Calculated properties

compound	space group	system	functional	result	observed
MoRh3 intermetallic	Pm-3m	fixed NbRh3 cell	DFT-r2SCAN	elastic constant C44 169.7 GPa; Poisson's ratio νH in the Hill approximation 0.261; aggregate compressional wave velocity VP 6.210 km s⁻¹; vt (polycrystal) 3.533 km s⁻¹; θD from elastic constants 480.1 K	-
ZrTiS2Se2	P3m1	-	PBE+D3(BJ)	elastic constant C44 16.66 GPa; Poisson's ratio νH in the Hill approximation 0.211	-
MgSnTe2	P4/mmm	-	DFT-PBEsol	elastic constant C44 18.99 GPa; Poisson's ratio νH in the Hill approximation 0.255; aggregate compressional wave velocity VP 3.976 km s⁻¹; vt (polycrystal) 2.280 km s⁻¹; θD from elastic constants 245.2 K	-
C14 CaMg2	-	-	PET-OMat-S (machine-learned potential)	elastic constant C44 11.49 GPa; Poisson's ratio νH in the Hill approximation 0.299; aggregate compressional wave velocity VP 5.236 km s⁻¹; vt (polycrystal) 2.805 km s⁻¹; θD from elastic constants 306.4 K	C44 = 19.3 GPa (single crystal, single-crystal measurement), Poisson's ratio = 0.22 (single crystal, from measured single-crystal elastic constants), Debye temperature = 426 K (from elastic constants)
In2CO	P-6m2	-	SevenNet-l3i5 (machine-learned potential)	elastic constant C44 56.07 GPa; Poisson's ratio νH in the Hill approximation 0.329; aggregate compressional wave velocity VP 5.008 km s⁻¹; vt (polycrystal) 2.531 km s⁻¹; θD from elastic constants 337.0 K	-
Fe2Pd intermetallic	I4/mmm	-	MACE-MPA-0 (machine-learned potential)	elastic constant C44 76.58 GPa; Poisson's ratio νH in the Hill approximation 0.343; aggregate compressional wave velocity VP 4.846 km s⁻¹; vt (polycrystal) 2.372 km s⁻¹; θD from elastic constants 333.6 K	-
CuCo3 intermetallic	P-6m2	-	PET-OMat-S (machine-learned potential)	elastic constant C44 60.57 GPa; Poisson's ratio νH in the Hill approximation 0.306; aggregate compressional wave velocity VP 5.510 km s⁻¹; vt (polycrystal) 2.911 km s⁻¹; θD from elastic constants 434.6 K	-
Co3Pd intermetallic	P-6m2	-	SevenNet-0 (machine-learned potential)	elastic constant C44 43.20 GPa; Poisson's ratio νH in the Hill approximation 0.349; aggregate compressional wave velocity VP 5.152 km s⁻¹; vt (polycrystal) 2.484 km s⁻¹; θD from elastic constants 359.9 K	-
HfSiC2	R3m	-	PET-OMAD-S+D3(BJ) (machine-learned potential)	elastic constant C44 19.60 GPa; Poisson's ratio νH in the Hill approximation 0.359	-
chromium iron phosphide (CrFeP2)	P-3m1	-	MACE-MPA-0 (machine-learned potential)	elastic constant C44 192.4 GPa; Poisson's ratio νH in the Hill approximation 0.319	-
C2Si	P3m1	-	GFN1-xTB (tight binding)	elastic constant C44 155.3 GPa; Poisson's ratio νH in the Hill approximation 0.246; HV (empirical estimate) 23.51 GPa; aggregate compressional wave velocity VP 12.22 km s⁻¹; vt (polycrystal) 7.094 km s⁻¹; θD from elastic constants 1114 K	-
B2 AgZn	-	-	DFT-PBE	elastic constant C44 56.03 GPa; Poisson's ratio νH in the Hill approximation 0.395	C44 = 54.8 GPa (ultrasonic pulse-echo data of Matsuo 1980)